DFT results

r²SCAN run on FeGe3 (Cmce) finished: bulk modulus K = 78 GPa
AFQMC on cohesion (against r2SCAN) run on K2HgSe2 (I4/mmm) finished: ΔE_coh (AFQMC − DFT) = 0.01 eV/atom
derived from the RPA on the spins' coupling (on r2SCAN+U's orbitals) run on Mn3WO6 (R-3) finished: RPA stabilization energy of the lowest antiferro- or ferrimagnetic order over FM = 14 meV per magnetic atom
r2SCAN+rVV10 run on CuMg2V2O8 (P21/c), (101) surface finished: E_vac − E_VBM = 7.5 eV
r²SCAN run on 2H-CuFeO2 (P63/mmc) finished: net magnetic moment μ = 0.0 μB per atom [experimental value: CuFeO2 (delafossite, rhombohedral, R-3m): saturation moment per atom = 1.25 μB (powder, in a saturating field, 8 K, pulsed-field magnetization)]
TASK run on Sn2H3CPO3Cl2 (P-1) finished: calculated Eg^dir − Eg (TASK) = 0.09 eV
PBEsol+DMFT at 600 K run on KCuPO4·H2O (P21/c) finished: relative spectral weight of the magnetic ions at the poorer edge of that gap = 41 %
r²SCAN run on LiAlTiO4(110) (Imma) finished: E_vac − E_VBM = 6.5 eV